Computed values

PBE run on cubic silicon (Ia-3) finished: bulk elastic modulus = 82 GPa [lab value: bulk modulus = 117 GPa (Si-III (bc8), pressure derivative fixed at 5, compression)]
LDA run on orthorhombic Mo3 N2 Ti1 (Imm2), -1% isotropic strain within the (001) plane finished: calculated band gap Eg = 0.00 eV
PBE run on tetragonal Cl4 Hf2 S1 Se1 (P4/mmm) finished: enthalpy of formation = -1.43 eV/atom
r²SCAN run on tetragonal N11 Na3 V6 (P4bm) finished: volume = 13.9 Å³/atom
LDA run on orthorhombic Ag1 Ga1 O1 Se1 (Pmm2), pressurized to 2 GPa finished: density of states N(E) averaged over approximately EF ± 0.2 eV = 0.350 states/eV per atom, average band velocity magnitude at EF = 5.982 10⁵ m/s
LDA run on half-Heusler TiNiSi finished: volume = 13.6 Å³/atom [lab value: TiNiSi (Pnma): volume = 13.19 Å³/atom (diffraction)]
PBE run on Sb3InSe2Te4, sheet (remark: doubtful) finished: EA = 4.44 eV
rev-vdW-DF2 run on SnGeTe2 (Pmn21), at 1 GPa finished: unit cell dimension a = 4.277 Å, cell parameter along the b axis = 11.82 Å, cell length c = 4.575 Å, calculated density = 6.413 g/cc, average nearest-neighbor distance = 2.882 Å, minimum first-shell distance around Ge = 2.777 Å
PBEsol run on rhombohedral Li1 Nb1 O6 Rb1 Ta1 (R3), lattice parameters set to KLiTaNbO6 values (remark: doubtful) finished: electron effective mass m* = 1.31 m_0
PBE run on Cu2InAlSe4 (P-3m1), +2.25% uniaxial strain along [11-20], other dimensions held finished: hole effective mass (harmonic mean over directions) = 0.662 m_0, strain energy Es = 2.218 meV per atom, uniaxial stress (tension positive) = 1.337 GPa
PBE run on tetragonal Ca2 Nb1 O6 Sc1 (I4/m) finished: enthalpy of formation = -3.12 eV/atom
PBEsol run on orthorhombic Bi1 I1 O2 Sr1 (Cmcm), -0.5% isotropic strain within the (010) plane finished: strain energy Es = 0.469 meV per atom, mean biaxial stress (tension positive) = -0.588 GPa
PET-MAD-S 1.6 (machine-learned potential) run on orthorhombic Hf2 Si8 Ti3 Zr3 (Pmm2), pressurized to 3 GPa finished: volume = 16.5 Å³/atom
MACE-MPA-0 (machine-learned potential) run on orthorhombic Al2 Ga2 N3 P1 (Amm2), Amm2 ordered phase finished: enthalpy of formation = -0.66 eV/atom
PBEsol run on rhombohedral Ag5 As1 (R32) finished: calculated band gap Eg = 0.00 eV
PBEsol run on cubic rhodium monotelluride (Fm-3m) finished: calculated density = 9.770 g/cc, average nearest-neighbor distance = 2.696 Å, unit cell dimension a = 5.391 Å, min. NN distance for Rh = 2.696 Å
PBE run on tetragonal Mg2 N4 Si1 Sn1 (I-4), [001] axis strained uniaxially by +1.6% finished: lowest optical phonon frequency at Γ (imaginary shown as negative) = 221.2 cm^-1, ⟨ε∞⟩ = 5.314, direction-averaged n(0) = 2.305, optical anisotropy Δn (ne − no) = 0.095
PET-OMAD-S (machine-learned potential) run on AuCuSn2 (P-3m1), +3% uniaxial strain along [0001] finished: volume = 20.5 Å³/atom
PBEsol0 run on SnSi7 (Amm2), +1% biaxial strain in the (001) plane finished: calculated Eg (direct) = 1.589 eV
PBE run on orthorhombic magnesium silicon arsenide (Pna2_1) (remark: without LO-TO splitting) finished: highest-frequency Γ mode without LO–TO splitting = 388 cm^-1
PBE run on trigonal Hf2 O6 Sn1 (P-3m1) finished: hole effective mass (harmonic mean over directions) = 0.982 m_0
LDA run on tetragonal sodium peroxide (P4_2/mmc) finished: calculated band gap Eg = 0.00 eV
PBE run on monoclinic Ge1 Ni1 Pt1 Si1 (Pm), -2% isotropic strain within the (010) plane finished: d_max from Ni to its first coordination shell = 2.900 Å, strain along the (010) plane normal = 2.367 %
LDA run on tetragonal Ge1 Ti1 Y1 (P4/nmm), +2.4% biaxial strain parallel to (001), zero out-of-plane strain finished: density of states N(E) averaged over approximately EF ± 0.2 eV = 1.096 states/eV per atom
GLLB-SC run on orthorhombic ordered In0.75Ga0.25P (Amm2) finished: hole effective mass (harmonic mean over directions) = 0.218 m_0
SevenNet-l3i5 (machine-learned potential) run on monoclinic Ge1 Ni3 Pt1 Si3 (Pm), [100] axis strained uniaxially by +3% finished: strain energy Es = 3.145 meV per atom, uniaxial stress (tension positive) = 2.419 GPa
HSE06@PBE run on ZrGeSiO6 (P2) finished: calculated Eg (direct) = 6.486 eV
HSE06@PBE run on cubic KPbCl3 finished: calculated Eg (direct) = 2.756 eV
PBE run on cubic titanium orthosilicate (F-43m) finished: volume = 20.9 Å³/atom
AM05 run on rutile TaO2 (P42/mnm), at 6 GPa finished: density of states N(E) averaged over approximately EF ± 0.2 eV = 0.380 states/eV per atom
LDA run on rhombohedral Ga1 In1 Se1 Te1 (R3m), -3% isotropic strain within the (0001) plane finished: strain energy Es = 13.68 meV per atom, mean biaxial stress (tension positive) = -2.662 GPa
PBE+D3(BJ) run on trigonal S8 Se2 Sn4 Zr1 (P3m1), +1% isotropic strain within the (0001) plane (remark: doubtful) finished: hole effective mass (harmonic mean over directions) = 0.720 m_0